Simulation summary

Crystal & Space group & Functional & Result & observed \\
\hline
Ba9Pd & P21/m & r²SCAN & mass density 3.72 g/cm³; ΔE vs. competing phases 47 meV atom⁻¹; cohesive energy per atom 2.37 eV per atom; total density of states (TDOS) at E_F 0.76 per eV per atom & - \\
Mg(OH)2 & Pmn2_1 & r2SCAN+rVV10 & calculated band-gap energy 5.19 eV & - \\
Tl5Lu3Y2O10 & C2/m & HSE06+D3 & calculated smallest direct band-gap energy E_g,dir 2.62 eV; mass density 9.61 g/cm³; ΔE vs. competing phases 40 meV atom⁻¹ & - \\
WOsB4 & P-6m2 & GGA-PBE & mean atomic volume 9.3 Å³ per atom & - \\
Eu2SiO4 & Cmcm & r²SCAN & mean atomic volume 14.8 Å³ per atom & Eu2SiO4 (Pnma): volume 14.10 Å³/atom (diffraction) \\
K2V(BO3)2 & R-3m & r2SCAN+rVV10 & mean atomic volume 11.4 Å³ per atom & - \\
LiTlMoO4 & Cm & PET-MAD, harmonic (on a structure that the potential relaxed and DFT didn't) & MLIP-predicted lowest ω_opt(Γ) (< 0 if imaginary) 44 cm⁻¹; MLIP highest zone-center phonon frequency without the non-analytical correction 890 cm⁻¹; MLIP-predicted frequency of the softest cell-doubling mode (negative for an unstable mode) 19 cm⁻¹; highest phonon wavenumber calculated with a machine-learning force field 901 cm⁻¹ & - \\
Ba2CuO2Cl2 & P2_1/m & r2SCAN+rVV10 & ΔH_f -2.33 eV per atom & - \\
LiRhF6 & R-3 & HSE & calculated band-gap energy 1.95 eV & - \\
EuZnSn & Imm2 & r2SCAN+rVV10 & K_0 51 GPa & - \\
Fr2MgSnTe4 & Fddd & HSE & calculated smallest direct band-gap energy E_g,dir 1.99 eV & - \\
Ag2ReI2Cl4 & P2_1/c & r2SCAN+rVV10 & net spin moment 0.00 μB per atom & - \\